Computed values

According to PBE+D3(BJ), a two-dimensional (2D) nanosheet of rhombohedral BiSbTe3 in R-3m (1L nanosheet) has a computed smallest direct gap of 1.047 eV.
At the PBE0@PBE level, orthorhombic Hf3SiO8 (100) in Cmmm (9.9 Å thick film) shows a computed smallest direct gap of 4.463 eV.
According to PBE, rhombohedral TlBiS2 (11-20) in R-3m (8.3 Å thick film) has a computed smallest direct gap of 1.663 eV. In the lab, bulk TlBiS2 (R-3m) shows a band gap of 0.4 eV.
According to HSE06@PBE, a two-dimensional (2D) nanosheet of triclinic SnSeS in P1 (2 monolayers) has a computed smallest direct gap of 1.773 eV.
According to r2SCAN, tetragonal GaPO4 in I-4 has a computed smallest direct gap of 5.737 eV. Experiment gives GaPO4 (P3121) a band gap of 7.1 eV.
According to r2SCAN, orthorhombic PbSiGe2 (100) in Pmn21 (8.4 Å thick film) has a computed smallest direct gap of 0.460 eV.
At the PBE level, trigonal ordered KSnAs0.5Sb0.5 (11-20) in P3m1 (4.3 Å thick film) shows a computed smallest direct gap of 0.686 eV.
At the HSE06 level, trigonal CdHg2Se3 (11-20) in P3m1 (6.5 Å thick film) shows a computed smallest direct gap of 1.715 eV.